Task: estimate the r²SCAN+rVV10 result for a (1 0 0)-oriented surface of orthorhombic tungsten molybdenum oxide (W₃Mo₂O₁₅) (Pnma).
Answer: semi-local DFT ionization potential (IP) 8.04 eV and semilocal electron affinity χ = E_vac − EC 6.17 eV

Q: What does DFT-PBEsol give for a (101̄1)-oriented surface of rhombohedral copper beryllium aluminum oxide (CuBe₃AlO₅) (R3m) (remark: may be polar)?
A: The E_surf is 1.48 J/m2.

Q: What does DFT (r2SCAN) give for trigonal lanthanum scandium gold germanide (LaSc₇Au₈Ge₈) (P3m1)?
A: The volume is 19.3 Å³/atom.

Task: estimate the DFT (r2SCAN) result for hexagonal terbium nickel phosphide (TbNiP) (P6₃/mmc).
Answer: volumetric mass density 8.16 g/cc, formation energy with respect to competing phases -49 meV per atom and DOS at EF 0.48 per eV per atom

Q: What does DFT (r2SCAN) give for the (100) surface of LiBe2BO4 (Pmn21)?
A: The E_surf is 1.22 J/m2.

Q: What does r²SCAN+rVV10 give for orthorhombic copper bismuth oxide (Pbam)?
A: The volume is 16.1 Å³/atom.
In experiments on Bi2CuO4 (P4/ncc), the volume is 14.90 Å³/atom (diffraction).

Task: estimate the DFT (r2SCAN) result for a (1 0 1)-oriented surface of tetragonal CuAgAu₂ intermetallic (P4/mmm).
Answer: E_surf 1.12 J/m2

Q: What does r²SCAN+rVV10 give for MgZn3TeS3 (Pmn21)?
A: The bulk elastic modulus is 66 GPa.

Q: What does DFT (r2SCAN) give for scheelite-type CaMoO4 (I41/a)?
A: The volume is 12.9 Å³/atom.
When it is measured, the volume is 12.98 Å³/atom (diffraction).

Task: estimate the DFT (r2SCAN) result for (NH4)3CsSn4F12 (P1).
Answer: bulk elastic modulus 13 GPa

Q: What does DFT (r2SCAN) give for CsCuThSe2S (Cmcm)?
A: The volumetric mass density is 5.78 g/cc, the formation energy with respect to competing phases is -1 meV per atom and the E_coh is 4.71 eV/atom.

Q: What does DFT (r2SCAN) give for trigonal iridium silicide (Ir₂Si₃) (P3̄m1)?
A: The elastic shear modulus is 64 GPa and the Young's modulus is 175 GPa.

Q: What does DFT (r2SCAN) give for NbSbO4 (C2/c)?
A: The heat of formation is -2.19 eV/atom.

Task: estimate the DFT-PBEsol result for RhZr24O47 (P1).
Answer: bulk elastic modulus 188 GPa

Task: estimate the DFT (r2SCAN) result for Ba4Sc2Nb10O17F2 (I4/mmm).
Answer: volumetric mass density 6.41 g/cc, formation energy with respect to competing phases 50 meV per atom, E_coh 6.59 eV/atom and DOS at EF 0.19 per eV per atom

Task: estimate the DFT (r2SCAN) result for orthorhombic strontium silver arsenide (Sr₃Ag₂As₃) (Cmcm).
Answer: volumetric mass density 5.41 g/cc, E_coh 3.43 eV/atom and DOS at EF 0.311 per eV per atom